DFT results

Calculations on trigonal Rh2Fe3Mn4 (#164) with r²SCAN yield a ρ of 8.18 g/cc, a formation energy with respect to competing phases of 110 meV/atom, an E_coh of 4.35 eV per atom and a DOS(EF) of 0.53 per eV per atom.
With r2SCAN+rVV10, we obtain for trigonal Fe5Cs2O8 (#156) a ρ of 5.14 g/cc, a formation energy with respect to competing phases of 114 meV/atom and an E_coh of 4.90 eV per atom.
With r2SCAN+rVV10, we obtain for triclinic Mo2O5 (#2) a magnetization M of 0.00 μ_B/atom.
With GGA-PBE, we obtain for hexagonal PtB (#194) a volume of 11.2 Å³/atom. Measurements on PtB (P63/mmc) find a volume of 9.91 Å³/atom (diffraction).
With r²SCAN, we obtain for cubic CrScF6 (#225) a shear modulus of 51 GPa and an elastic modulus of 133 GPa.
With r2SCAN+U, we obtain for monoclinic MnCoMgF6 (#12) a ρ of 3.90 g/cc and a formation energy with respect to competing phases of 8 meV/atom.
Calculations on RbLiWO4 (Cc) with DD-r2SCANH with spin-orbit coupling yield a calculated Eg of 8.71 eV.
Calculations on orthorhombic Mn6K5Sb6 (#35) with GGA-PBE yield an E_form of -0.17 eV per atom.
Calculations on tetragonal RaLiSF (#129) with r²SCAN yield a volume of 21.2 Å³/atom.
With r²SCAN, we obtain for tetragonal SnRu2Pa2 (#127) a volume of 20.6 Å³/atom.
With RPBE, we obtain for La2O2I (P4/nmm) (compare: mixture) a V0 (RPBE) of 31.32 Å³/atom and a formation energy computed using the RPBE functional of -2.704 eV per atom.
Calculations on monoclinic Ag2K2GeSe4 (#13) with r2SCAN+rVV10 yield a volume of 26.3 Å³/atom.